Computed values

CaMgAu2 (space group P4/mmm)
functional: r²SCAN
lattice parameter along the a axis: 3.449 Å
unit-cell edge length c: 6.894 Å
density: 9.278 g/cc
average nearest-neighbor distance ⟨dNN⟩: 2.926 Å
avg. distance from Ca to its 14 NNs: 3.264 Å

Ac1 Ag1 O1 Se1 (space group P4/nmm)
functional: r²SCAN
lattice parameter along the a axis: 4.242 Å
unit-cell edge length c: 9.508 Å
density: 8.343 g/cc
average nearest-neighbor distance ⟨dNN⟩: 2.624 Å
d_min(Ag–first shell): 2.772 Å
largest Ag–ligand distance in the first coordination shell: 3.000 Å

alpha-PbO2-type GeO2
functional: r²SCAN
lattice parameter along the a axis: 4.310 Å
lattice parameter b: 5.326 Å
unit-cell edge length c: 4.771 Å
density: 6.346 g/cc
average nearest-neighbor distance ⟨dNN⟩: 1.866 Å
avg. distance from Ge to its 6 NNs: 1.893 Å
lab value: GeO2 (α, tetragonal, P42/mnm): density = 6.239 g/cm³ (293 K)

beta-MoB, (010) in-plane biaxial strain of +0.5%
functional: r²SCAN
lattice parameter along the a axis: 3.162 Å
lattice parameter b: 8.464 Å
unit-cell edge length c: 3.098 Å
density: 8.554 g/cc
average nearest-neighbor distance ⟨dNN⟩: 2.089 Å
d_min(B–first shell): 1.852 Å
lab value: MoB (Cmcm): a = 3.142, b = 8.496, c = 3.072 Å (on the paper's own axes); unstrained MoB (β, Cmcm): density = 8.4 g/cm³

Ba2 Cd1 O6 W1 (space group I4/m), under 4 GPa pressure
functional: HSE06
lattice parameter along the a axis: 5.828 Å
unit-cell edge length c: 8.327 Å
density: 7.831 g/cc
average nearest-neighbor distance ⟨dNN⟩: 2.111 Å
d_min(Cd–first shell): 2.247 Å
largest Cd–ligand distance in the first coordination shell: 2.256 Å

CuAlSn2O6 (space group R3), at 8 GPa
functional: r²SCAN
lattice parameter along the a axis: 5.204 Å
unit-cell edge length c: 13.35 Å
density: 6.747 g/cc
average nearest-neighbor distance ⟨dNN⟩: 1.944 Å

Ag1 Al1 Ga4 Se8 (space group P-42m)
functional: HSE06
lattice parameter along the a axis: 5.487 Å
unit-cell edge length c: 11.78 Å
density: 4.893 g/cc
average nearest-neighbor distance ⟨dNN⟩: 2.415 Å

Ge1 Hf1 Mo1 (space group Pnma), (010) in-plane biaxial strain of +0.5%
functional: r²SCAN
lattice parameter along the a axis: 7.014 Å
lattice parameter b: 3.510 Å
unit-cell edge length c: 8.357 Å
density: 11.20 g/cc
average nearest-neighbor distance ⟨dNN⟩: 2.626 Å
d_min(Mo–first shell): 2.560 Å

B2PAs (space group Pmc21), +2.4% biaxial strain in the (001) plane
functional: HSE06
lattice parameter along the a axis: 3.346 Å
lattice parameter b: 5.800 Å
unit-cell edge length c: 5.402 Å
density: 4.039 g/cc
average nearest-neighbor distance ⟨dNN⟩: 2.016 Å
d_min(As–first shell): 2.080 Å

Pt2 Ta1 (space group I4/mmm)
functional: r²SCAN
lattice parameter along the a axis: 3.390 Å
unit-cell edge length c: 8.434 Å
density: 19.57 g/cc
average nearest-neighbor distance ⟨dNN⟩: 2.740 Å

Cl4 S1 Sc4 Se3 (space group Fmm2), (001) in-plane biaxial strain of +2%
functional: r2SCAN+D3(BJ)
lattice parameter along the a axis: 7.591 Å
lattice parameter b: 10.78 Å
unit-cell edge length c: 14.60 Å
density: 3.283 g/cc
average nearest-neighbor distance ⟨dNN⟩: 2.567 Å
d_min(S–first shell): 2.593 Å

HfMoS3Te (space group P3m1), +1.6% biaxial strain in the (0001) plane
functional: r2SCAN+rVV10
lattice parameter along the a axis: 3.500 Å
unit-cell edge length c: 12.59 Å
density: 6.195 g/cc
average nearest-neighbor distance ⟨dNN⟩: 2.551 Å
d_min(S–first shell): 2.459 Å
largest S–ligand distance in the first coordination shell: 2.563 Å

Ag3 F7 Sn1 (space group Cm), under 4 GPa pressure
functional: PBEsol
remark: doubtful
lattice parameter along the a axis: 7.682 Å
d_min(Ag–first shell): 2.308 Å

As1 Ni1 Sc2 (space group Amm2), (001) in-plane biaxial strain of -2%
functional: r²SCAN
lattice parameter along the a axis: 3.759 Å
lattice parameter b: 3.631 Å
unit-cell edge length c: 10.08 Å
density: 5.395 g/cc
average nearest-neighbor distance ⟨dNN⟩: 2.582 Å
d_min(Sc–first shell): 2.673 Å

As1 B1 Ga1 N1 (space group P-6m2), (0001) in-plane biaxial strain of -1%
functional: HSE06+D3
lattice parameter along the a axis: 3.235 Å
unit-cell edge length c: 7.222 Å
density: 4.301 g/cc
average nearest-neighbor distance ⟨dNN⟩: 1.867 Å
d_min(B–first shell): 1.867 Å
largest B–ligand distance in the first coordination shell: 1.867 Å

15R-ZnS (space group R3m), -3% uniaxial strain along [1-100]
functional: r²SCAN
lattice parameter along the a axis: 3.734 Å
unit-cell edge length c: 47.03 Å
density: 4.184 g/cc
average nearest-neighbor distance ⟨dNN⟩: 2.315 Å
d_min(S–first shell): 2.315 Å
largest S–ligand distance in the first coordination shell: 2.333 Å
lab value: unstrained ZnS (15R, R3m): a = 3.82, c = 46.8 Å (hexagonal axes); unstrained ZnS (phase not stated): density = 4.088 g/cm³ (single crystal, 300 K)